GaFeO3 (R32), -1.2% biaxial strain in the (11-20) plane by optB88-vdW (remark: not the ground state) => maximum site-projected spin moment 4.060 μB; vs experiment: unstrained GaFeO3 (Pna21): ordered moment 3.9 μB (for Fe, Fe1 site)
Mn2Ga4O9 (Pbam) by PBE+U => maximum site-projected spin moment 3.910 μB
LiAgFeO₂ (C2/c) by PBE+U => maximum site-projected spin moment 3.710 μB
Na₂Mn₂F₇ (Imm2) by PBE+U => maximum site-projected spin moment 4.560 μB